DFT (PBEsol) run on Hf2PbBaO6 (P4/mmm), (110)-plane biaxial strain: +0.75% finished: E_strained − E_unstrained = 1.461 meV atom⁻¹, average in-plane stress (σxx + σyy)/2 (tensile > 0) = 2.447 GPa
DFT (PBEsol) run on vacancy-ordered double perovskite SnK2Br6 (Fm-3m) finished: average volume per atom = 32.3 Å^3/atom
DFT (r2SCAN) run on Fe2BiScO6 (R3) finished: density of electronic states g(E) within roughly 0.2 eV on either side of the Fermi level = 0.558 states/eV per atom, DOS spin polarization near EF = -28.04 %, highest spin moment of any atom = 3.827 μB
Stillinger-Weber (force field) run on MoSe2, 2D form, -3% in-plane biaxial strain finished: lowest zone-center optical phonon frequency (negative if imaginary) = 167.0 1/cm
rev-vdW-DF2 run on ordered Hf0.5Ti0.5O2 (P-421m), -1% uniaxial strain parallel to [100] (remark: doubtful) finished: electron effective mass m* = 4.12 m0
PBE+D3(BJ) run on Ga2InAs3 (I-4m2), under biaxial strain of +2.4% in the (001) plane, other dimensions fixed finished: E_strained − E_unstrained = 11.85 meV atom⁻¹, average in-plane stress (σxx + σyy)/2 (tensile > 0) = 2.981 GPa
PBE0 run on ordered GaSe0.5S0.5 (P3m1), under an applied pressure of 4.5 GPa finished: calculated energy gap = 2.30 eV
rev-vdW-DF2 run on GeBi2Te4 (R-3m), under an applied pressure of 1.5 GPa finished: harmonic average of the effective mass of holes over crystal directions = 0.059 m0
DFT (PBE) run on AlInO3 (R3c), (10-10)-plane biaxial strain: +0.5% finished: average volume per atom = 10.6 Å^3/atom
DFT (r2SCAN) run on luzonite Ga0.75Al0.25As, under an applied pressure of 6 GPa finished: calculated energy gap = 1.65 eV [expt.: Ga0.75Al0.25As (alloy, F-43m): band gap = 1.81 eV (film, 300 K, direct, reflectivity)]
DFT (PBEsol) run on NiPtK4H4 (P4/mmm) finished: bulk modulus B = 19 GPa
DFT-LDA run on Pb4HgSe5 (I4/mmm) finished: formation energy = -0.50 eV atom⁻¹
GFN1-xTB (tight binding) run on GaAs (P63/mmc), under an applied pressure of 1.5 GPa finished: bulk modulus B = 36 GPa [expt.: GaAs (phase not stated) at ambient pressure: bulk modulus = 76.9 GPa (77 K)]
MS2 run on IrMoSiGe (Pmm2) (remark: doubtful: it includes the strain energy of another functional's geometry) finished: formation energy = -0.16 eV atom⁻¹
optB88-vdW run on SiSSe (P3m1), at the lattice parameters of GeSSe finished: bulk modulus B = 27 GPa
PBE+rVV10L run on NbWSi4 (Amm2) (remark: doubtful: it includes the strain energy of another functional's geometry) finished: formation energy = -0.19 eV atom⁻¹
PBE+D3(BJ) run on Al4TeSeS2 (P3m1) finished: average volume per atom = 24.2 Å^3/atom
MS2 run on Mo (Im-3m) finished: average volume per atom = 15.6 Å^3/atom [expt.: volume = 15.57 Å³/atom (diffraction)]
AM05 run on CoFe (R-3m) finished: magnetization M = 2.00 μB/atom [expt.: CoFe (phase not stated): saturation moment per atom = 2.4 μB (293 K)]
revPBE run on RuB2 (Pmmn) finished: density of electronic states g(E) within roughly 0.2 eV on either side of the Fermi level = 0.209 states/eV per atom
DFT (PBE) run on Ni3Fe3Si2 (Pmmm) finished: cell parameter a = 3.447 Å, lattice parameter b = 3.640 Å, c lattice constant = 7.113 Å, ρ_calc = 7.438 g cm⁻³, average distance from each atom to its closest neighbor = 2.467 Å, minimum first-shell distance around Fe = 2.458 Å
DFT (PBE) run on TiZrHf2N4 (Pmm2), (001)-plane biaxial strain: -2% finished: density of electronic states g(E) within roughly 0.2 eV on either side of the Fermi level = 0.350 states/eV per atom, E_strained − E_unstrained = 15.59 meV atom⁻¹, average in-plane stress (σxx + σyy)/2 (tensile > 0) = -11.08 GPa
DFT (PBEsol) run on TaSi3C2Ge2 (Cm) finished: mean first-shell distance ⟨R⟩ for the Ta site = 2.327 Å
MACE-MPA-0 (machine-learned potential) run on Sn2Cu3Ni3 (R-3m), under an applied pressure of 5 GPa finished: average volume per atom = 13.2 Å^3/atom